First-principles data

Task: estimate the HSE result for TiWCu (P4/nmm) (remark: doubtful: it includes the strain energy of another functional's geometry).
Answer: formation energy -0.10 eV/atom

Q: What does r2SCAN0 give for PbS (#194)?
A: The volume is 26.7 Å³/atom.
As measured, PbS (Fm-3m) has a volume of 25.98 Å³/atom (200 K, diffraction).

Q: What does HSE12s+SOC give for a (112̄0) slab of PbSnO₃ (#148) (film thickness 5.5 Å) (remark: doubtful: it includes the strain energy of another functional's geometry)?
A: The surface energy is 0.73 J/m2.

Task: estimate the vdW-DF-cx result for MoCoNi (#156) (remark: doubtful: it includes the strain energy of another functional's geometry).
Answer: formation energy 0.20 eV/atom

Task: estimate the PET-OMat-S (machine-learned potential) result for Pb₅SnSe₄S₂ (#10).
Answer: volume 28.7 Å³/atom

Q: What does mBEEF give for a (1 0 0) slab of NpPd₂Ge₂ (#139) (film thickness 6.2 Å)?
A: The work function is 4.10 eV.

Q: What does HSE give for substitutional Mn on the Ru site (14-fold site) in CaNb₂Ru₃ (#123) (substituted fraction x = 1/12)?
A: The density of states within about 0.4 eV of the Fermi level is 0.228 states/eV per atom.

Q: What does r²SCAN give for V substituting for Mo in Mo2CSi (P-6m2) (1 in 18)?
A: The density of states within about 0.4 eV of the Fermi level is 0.507 states/eV per atom.

Task: estimate the r²SCAN result for a (112̄0) slab of ScPdSi (~11 Å thick, indexed on the ordered crystal's axes, outermost Pd replaced by Ni).
Answer: work function 4.19 eV

Task: estimate the GGA-PBEsol result for a neutral Ga vacancy (site 2 of 2) in In5Ga3Te8 (I4/mmm) (32-atom cell).
Answer: density of states within about 0.4 eV of the Fermi level 0.371 states/eV per atom

Q: What does GGA-PBEsol give for substitutional Al on the Cd site in Cs₂Cd₂AsBi (#99) (substituted fraction x = 1/8)?
A: The substitution energy is 0.18 eV.

Q: What does r2SCAN+SOC give for a (112̄0) slab of CaYRh₄Sn₂ (#187) (film thickness 8.9 Å)?
A: The density of states within about 0.2 eV of the Fermi level is 0.615 states/eV per atom.